Simulation summary

TiSiN2O (Cc), at p = 8 GPa by DFT-r2SCAN → volume 12.5 Å³ per atom
Mo2Zr4BN (P-3m1) by DFT (LDA) → mean density of states in a window of roughly ±0.2 eV centred on EF 0.872 states/eV per atom
GaAl3N4 (Cm), Cm order with 46% unlike pairs by SevenNet-0 (machine-learned potential) → volume 10.9 Å³ per atom
delta-GaSe, -1.2% biaxial strain parallel to (0001) by r²SCAN+D3(BJ)-ATM → volume 24.3 Å³ per atom [measured: unstrained GaSe (P63mc): volume 24.41 Å³/atom (diffraction)]
SiO2 (P6222), +2.4% biaxial strain in the (10-10) plane, other dimensions held by SevenNet-0 (machine-learned potential) → total energy per atom referenced to zero strain 15.09 meV/atom, average of the two in-plane principal stresses (tension taken as positive) 6.939 GPa
CuBa2TeO6 (I4/m), in the unit cell of Sr2CuTeO6 by DFT-PBEsol → avg. NN distance rNN 2.071 Å, mean bond length between the Ba site and its 8 nearest neighbours 2.733 Å
zinc-blende ZnTe by r²SCANh → computed smallest valence-to-conduction band gap at the same k-point 2.459 eV [measured: band gap 2.26 eV (298 K)]
ordered Ta0.5Nb0.5N (Imm2), -1% biaxial strain parallel to (100) by DFT-PBEsol → volume 10.5 Å³ per atom